First-principles data

Calculations on GaNi2Ti2 (Immm) with r2SCAN yield a formation energy of -0.44 eV/atom. With r2SCAN, we obtain for AgAu7Ga2Sn2 (I4/mmm) a formation energy of -0.07 eV/atom. With r2SCAN, we obtain for AgAs2O8Sr2 (C2/m) a formation energy of -1.94 eV/atom. Calculations on Sn3Bi2As6 (R3m) with r2SCAN+rVV10 yield a formation energy of -0.02 eV/atom. Calculations on MnRh9V2 (P4/mmm) with r2SCAN yield a formation energy of -0.36 eV/atom. Calculations on HfLaN3Ta (P21/m) with r2SCAN yield a formation energy of -1.60 eV/atom. With r2SCAN, we obtain for Ni2Pd3Ti4 (C2/m) a formation energy of -0.44 eV/atom. Calculations on Cu5Li8O10 (Cm) with r2SCAN yield a formation energy of -1.43 eV/atom. Calculations on F2Pd (P3121) with r2SCAN yield a formation energy of -1.33 eV/atom. When F2Pd (P42/mnm) is measured, the formation enthalpy is -495 kJ/mol (at 298 K, by solution calorimetry). Calculations on CoHf2P (P21/m) with r2SCAN yield a formation energy of -0.92 eV/atom. With r2SCAN, we obtain for Al5Ca5In (P-6m2) a formation energy of -0.37 eV/atom. Calculations on Ba2NpSbS6 (P4/mmm) with r2SCAN+rVV10 yield a formation energy of -1.58 eV/atom. With r2SCAN, we obtain for TaV2Pt (P42/mmc) a formation energy of -0.44 eV/atom. With r2SCAN, we obtain for Ba6PRh (R-3) a formation energy of -0.43 eV/atom. Calculations on Ir2Ni5W2 (P-1) with r2SCAN yield a formation energy of -0.07 eV/atom. With r2SCAN, we obtain for Ni3Sc2Zn4 (Fmmm) a formation energy of -0.40 eV/atom. With r2SCAN, we obtain for Cu2YZn (Pnma) a formation energy of -0.28 eV/atom. With r2SCAN, we obtain for Hf2InTi (P4/mmm) a formation energy of -0.17 eV/atom. With r2SCAN+rVV10, we obtain for Ba5OSb3 (I4/mcm) a formation energy of -1.67 eV/atom. With r2SCAN+rVV10, we obtain for KLaGa2I6 (R3) a formation energy of -1.11 eV/atom. With r2SCAN, we obtain for Ga2Pt9W (P4/mmm) a formation energy of -0.40 eV/atom. Calculations on Ca3N8NbTa3 (R-3m) with r2SCAN yield a formation energy of -1.37 eV/atom. Calculations on BeBr5CaK (C2/c) with r2SCAN+rVV10 yield a formation energy of -1.77 eV/atom. With r2SCAN, we obtain for InLa6Mg5 (Cmmm) a formation energy of -0.22 eV/atom.